LAK gives Sr at the Ti position (Sr_Ti) in LiNbO3-type MgTiO3 (1/8 substitution) a net spin magnetic moment per cell of 2 μB and a maximum atom-resolved spin moment of 0.513 μB. PBEsol+DMFT gives Ti2Ir2Co2GaAl (P-4m2) a maximum long-time d-shell magnetic moment in the paramagnetic phase of 0.690 μB and a maximum equal-time d-shell moment of 1.545 μB. r2SCAN meta-GGA gives the ScSbTe(010) surface (Pnma, no. 62) (t_film = 8.1 Å) a ⟨d_NN⟩ of 2.904 angstrom, a vertical distance between the film's topmost and bottommost nuclei of 7.018 angstrom and a minimum distance between any two atoms of 2.844 angstrom. r2SCAN+rVV10 gives the (110) face of LiTiFePt intermetallic (F-43m, no. 216) (t_film = 6.2 Å) (remark: doubtful) an electronic DOS in a window of about ±0.2 eV centered on the Fermi energy of 0.698 states/eV per atom, a spin polarization near the Fermi level of -50.06 % and a maximum atom-resolved spin moment of 2.825 μB. DFT (PBEsol) gives N at the C position (N_C) (next to 3 Si and 1 W) in WSi5C6 (P2, no. 3) (1/12 substitution) an energy of substitution of -0.83 eV. HSE06+D3 gives AgBiOS (P4/nmm, no. 129) a calculated band gap of 1.38 eV. In the lab, it shows a band gap of 1.5 eV (tetragonal ZrSiCuAs type, powder, diffuse reflectance UV-Vis). r2SCAN+rVV10 gives Y substituting for Sc in Sc2PtPd (P4/mmm) (1 in 16) an electronic DOS in a window of about ±0.4 eV centered on the Fermi energy of 0.595 states/eV per atom. PBEsol+D3(BJ) predicts that the (010) surface of LaAuS2 (C2/m) (9.2 Å film) has an ionisation energy of 5.02 eV. r2SCAN+SOC gives La2Au3AgSi4 (lanthanum gold silver silicide) (P-4m2, no. 115) an electronic DOS in a window of about ±0.4 eV centered on the Fermi energy of 0.303 states/eV per atom. r2SCAN meta-GGA predicts that the (001) face of Pt2Ag3 intermetallic (I4/mmm, no. 139) (t_film = 10.3 Å) has an E_vac − E_F of 4.48 eV. HSE06 hybrid DFT predicts that the ordered AlP0.2Sb0.8(11-20) surface (R3m, no. 160) (t_film = 6.4 Å) has an electron affinity χ of 4.79 eV. Stillinger-Weber (force field) gives the (10-10) surface of Cd2ZnSe3 (P31m) (18.8 Å film) a surface energy per unit area of 0.82 J m⁻². MS1 gives the (010) surface of TaV5C6 (C2/m) (8.9 Å film) (remark: doubtful: it includes the strain energy of another functional's geometry) a surface energy per unit area of 3.05 J m⁻². HISS+SOC gives the Ga3PAs2(110) surface (C2221, no. 20) (t_film = 15.9 Å) (remark: doubtful: it includes the strain energy of another functional's geometry) a surface energy per unit area of 1.28 J m⁻². HISS gives Bi at the Sn position (Bi_Sn) (next to 4 S and 2 Se) in Hf2Sn2S7Se (Pm, no. 6) (1/4 substitution) a calculated gap between the highest occupied and lowest unoccupied levels of 0.000 eV. r2SCAN meta-GGA gives the (11-20) surface of AgMnSe2 (P-3m1) (5.6 Å film) a net magnetic moment μ of 1.00 μB per atom.